Simulation summary

intermetallic TiNbRu2 (#123)
functional: revPBE
theoretical band gap: 0.00 eV

YB6 (Pm-3m), C substituting for B, 4.17% C
functional: revTPSS
density of states within about 0.4 eV of the Fermi energy: 0.127 states/eV per atom

potassium zinc oxide (K2Zn6O7) (#136), (100) face, 10.8 Å film
functional: DFT (PBEsol)
E_vac − E_VBM: 5.10 eV

zinc iron telluride (ZnFeTe2) (#164), (11-20) face, 6.3 Å film
functional: DFT (PBE)
remark: doubtful
theoretical band gap: 0.00 eV

magnesium zinc oxide (MgZn3O4) (#38), (010) face, 11.9 Å film
functional: PBE+D3(BJ)
E_vac − E_CBM: 5.81 eV

magnesium zinc oxide (MgZnO2) (#156), (11-20) face, 9.8 Å film
functional: PBEsol+U
E_vac − E_CBM: 3.68 eV

TaNbN (Cm), C substituting for N (site 2 of 2), 11.1% C
functional: r2SCAN meta-GGA
remark: doubtful: the average over energy may be far from the value at the Fermi level itself, and can even change the other way
density of states within about 0.4 eV of the Fermi energy: 0.342 states/eV per atom

TiHfCN (R3m), neutral C vacancy, 28-atom cell
functional: DFT (PBEsol)
density of states within about 0.4 eV of the Fermi energy: 0.306 states/eV per atom

magnesium cadmium zinc oxide (MgCdZnO3) (#156), (11-20) face, 8.4 Å film
functional: DFT (PBE)
mean nearest-neighbour (NN) spacing: 1.981 Å
z_max − z_min of the slab's atomic positions: 7.299 Å
minimum interatomic distance: 1.883 Å

tungsten sulfide (WS2), sheet
functional: HSE06@PBE
theoretical max. energy gap near E_F: 2.436 eV
theoretical energy separation between the highest filled and lowest empty states: 2.436 eV

TaSiC2(11-20) slab (#156), 9.7 Å film
functional: DFT (PBE)
work function: 3.98 eV

Ti2SiGe (#12), neutral Si_Ge center, under +2.4% of biaxial strain in the (001) plane (on the ordered crystal's own axes), 36-atom cell, from the pure elements
functional: r2SCAN meta-GGA
E_f: -0.38 eV

NaCrO2 (C2/m), Cd substituting for Na, 1 in 8
functional: DFT (PBE)
ΔE_sub: 3.49 eV

ZnTiO2Cl2 (#25), sheet, 1 layer
functional: MACE-MPA-0+D3(BJ) (machine-learned potential)
energy of cleavage: 0.18 J/m²

platinum nickel silicide (PtNiSi2) (#31), (100) face, 8.8 Å film
functional: WC
density of states within about 0.2 eV of the Fermi energy: 0.449 states/eV per atom

monoclinic InGaO3
functional: r2SCANh
theoretical band gap: 3.21 eV
measured: band gap 3.3 eV (β-Ga2O3 type, approximate)

NbWB2 (Amm2), (010) surface, 4.8 Å film
functional: DFT-LDA
mean nearest-neighbour (NN) spacing: 2.025 Å
z_max − z_min of the slab's atomic positions: 3.105 Å
minimum interatomic distance: 1.767 Å

ScSi2TaO8 (#119), Al_Si center (site 1 of 2), 16.7% Al
functional: HSEsol
theoretical max. energy gap near E_F: 4.307 eV
theoretical energy separation between the highest filled and lowest empty states: 0.440 eV
net magnetic moment of the simulation cell (spin only): 0.998 Bohr magnetons
maximum spin magnetic moment on a single atom: 0.189 Bohr magnetons

calcium lanthanum aluminum oxide (CaLaAlO4) (#107)
functional: r2SCAN meta-GGA
theoretical max. energy gap near E_F: 3.465 eV
theoretical energy separation between the highest filled and lowest empty states: 3.465 eV

half-Heusler ZrPdSn(110) slab, 11.2 Å film
functional: vdW-DF-cx
remark: doubtful: it includes the strain energy of another functional's geometry
γ_surf: 2.02 J/m²

intermetallic Fe2CoNi (#123)
functional: vdW-DF-C09
density of states within about 0.2 eV of the Fermi energy: 1.440 states/eV per atom
average band velocity magnitude at E_F: 2.314 10⁵ m/s
near-E_F spin polarization: 41.86 %
maximum spin magnetic moment on a single atom: 1.960 Bohr magnetons

Ga2PAs (#160), neutral V_As center (site 1 of 2), 32-atom cell, from the pure elements
functional: DFT-LDA
E_f: 3.02 eV

intermetallic BiCu(11-20) slab (#194), 11.1 Å film
functional: r2SCAN meta-GGA
density of states within about 0.2 eV of the Fermi energy: 0.479 states/eV per atom

hexagonal LiO (P63/mmc), neutral O vacancy, 32-atom cell
functional: mBJ
theoretical max. energy gap near E_F: 4.582 eV
theoretical energy separation between the highest filled and lowest empty states: 4.582 eV
measured: undoped LiO (P63/mmc): optical gap 3.0 eV (powder, 295 K, UV/Vis diffuse reflectance)